When HfWTiN₃ [P-3m1] is calculated with r²SCAN+D3(BJ), the D(E) averaged from about 0.4 eV below to about 0.4 eV above EF is 0.435 states/eV per atom. We ran rev-vdW-DF2 on Pd₅SnSe₂ [I4/mmm] (ε_biax = +3% in the (001) plane, all other strains zero) and found that its D(E) averaged from about 0.2 eV below to about 0.2 eV above EF is 0.532 states/eV per atom. We ran Hartree-Fock on ScAsO₄ (scandium arsenate) [I4₁/a] and found that its compression modulus is 180 GPa. When Sc₂S₃ (scandium(III) sulfide) [R-3c] (-0.8% equibiaxial strain in (11-20)) is calculated with LDA, the strain energy is 0.979 meV per atom and the average of the two in-plane principal stresses (tension taken as positive) is -0.987 GPa. When RaPbSO₆ [P312] is calculated with r2SCAN, the average volume per atom is 15.3 Å³/atom. We ran PBEsol on Mg3Zn4S5Se2 [R3m] and found that its c13 is 40.70 GPa, its c33 is 118.8 GPa, its c44 is 16.28 GPa, its ν_VRH is 0.342, its longitudinal sound velocity vl (polycrystalline) is 5.101 km s⁻¹ and its aggregate shear-wave velocity VS is 2.500 km s⁻¹. We ran r²SCAN+rVV10 on ilmenite cadmium metastannate [R-3] and found that its average volume per atom is 12.9 Å³/atom. When Ge₃STe₅ [P3m1] (using the Zr₃STe₅ cell parameters) is calculated with LDA, the D(E) averaged from about 0.2 eV below to about 0.2 eV above EF is 0.612 states/eV per atom. We ran PBEsol on cristobalite-type PNO [I2₁2₁2₁] (remark: without LO-TO splitting) and found that its highest optical phonon frequency at Γ is 1255 cm^-1. We ran r2SCAN on BaNbNO₂ [P4mm] (remark: without LO-TO splitting) and found that its highest optical phonon frequency at Γ is 806 cm^-1. When Mg2CdZnS4 [R3m] is calculated with PBEsol (remark: without LO-TO splitting), the highest optical phonon frequency at Γ is 396 cm^-1. We ran r2SCAN on Ni4MgSb [C2/m] and found that its density is 8.190 g/cm³, its mean nearest-neighbour distance is 2.545 angstrom, its length of lattice vector a is 4.311 angstrom, its unit cell dimension b is 8.361 angstrom, its cell length c is 4.326 angstrom and its β (conventional cell) is 98.00 degrees. We ran PET-OMat-S (machine-learned potential) on TaNb₃B₂C₂ [Cm] and found that its average volume per atom is 11.1 Å³/atom. When SrZrO₃ (SZO) [C2/m] is calculated with r2SCAN (remark: without LO-TO splitting), the highest optical phonon frequency at Γ is 657 cm^-1. When EuFeGe₃ [I4mm] is calculated with SevenNet-l3i5 (machine-learned potential), the compression modulus is 87 GPa. We ran r2SCAN on NiCu [Pm-3m] and found that its D(E) averaged from about 0.2 eV below to about 0.2 eV above EF is 1.361 states/eV per atom, its Fermi-surface average of vF is 2.095 10⁵ m/s, its spin polarization near EF is -71.71 % and its largest local spin magnetic moment μ_spin is 0.245 Bohr magnetons. When Ta₆NiPt₃ [Amm2] is calculated with PET-OMat-S (machine-learned potential), the formation energy is -0.42 eV/atom. We ran PBEsol on CaIrRuSi₂ [I-4m2] (remark: without LO-TO splitting) and found that its highest optical phonon frequency at Γ is 410 cm^-1. We ran r2SCAN on MgZn₄Te₃Se₂ [P1] and found that its average volume per atom is 27.0 Å³/atom. We ran r2SCAN on Ga₅Al₂PAs₆ [R3m] and found that its lowest zone-center optical phonon frequency (negative if imaginary) is 37.50 cm^-1. We ran GFN1-xTB (tight binding) on SnGe₃Si₆ [R3m] (-1.2% equibiaxial strain in (0001)) and found that its strain energy is 3.044 meV per atom and its average of the two in-plane principal stresses (tension taken as positive) is -1.705 GPa. When ZrRh₂Ga [I4/mmm] is calculated with PBEsol, the c13 is 172.4 GPa, the c33 is 270.0 GPa, the c44 is 84.82 GPa, the Drude ħω_p (c-axis component) is 7.803 eV, the mean ρ0 × λ over crystal directions is 15.32 10⁻¹⁶ Ω m² and the ρλ along the c-axis is 5.783 10⁻¹⁶ Ω m². When IrPt₂Pd [P4/mmm] is calculated with r2SCAN, the average volume per atom is 14.9 Å³/atom. We ran PBEsol on tetragonal zircon BVO and found that its average volume per atom is 14.3 Å³/atom. Measurements on BiVO4 (I41/amd) find a volume of 14.63 Å³/atom (diffraction). We ran SevenNet-0+D3(BJ) (machine-learned potential) on SiSe2 [P-3m1] and found that its average volume per atom is 21.8 Å³/atom. Measurements on SiSe2 (Ibam) find a volume of 28.25 Å³/atom (diffraction). We ran PET-OMat-S (machine-learned potential) on Sn₄SSeTe₂ [R3m] (+2.4% equibiaxial strain in (11-20)) (remark: doubtful: the cells may differ in a second way, such as a distortion that only some of them made, so their differences needn't come from the stated change) and found that its lowest zone-center optical phonon frequency (negative if imaginary) is 30.49 cm^-1. When Cs₂Ca₂SbBi [P4mm] is calculated with SCAN, the formation energy is -0.90 eV/atom. We ran PBEsol on CdZn4S2Te3 [R3m] (+1.6% biaxial strain in the (10-10) plane, other dimensions held) and found that its lowest zone-center optical phonon frequency (negative if imaginary) is 28.89 cm^-1. We ran SevenNet-l3i5 (machine-learned potential) on CoBi₂O₆ [P-31m] (uniaxial strain ∥ [0001]: +0.8%) and found that its average volume per atom is 13.4 Å³/atom. When Cu₂PS₄ [I-42m] (+1.2% equibiaxial strain in (001)) is calculated with HSE06, the calculated energy gap is 0.00 eV. We ran HSE06 on LuScO4 [Cm] (on the lattice of LuYO4) and found that its calculated energy gap is 5.21 eV. We ran HSE06 on BaSbO₃ [R-3] and found that its average volume per atom is 15.2 Å³/atom.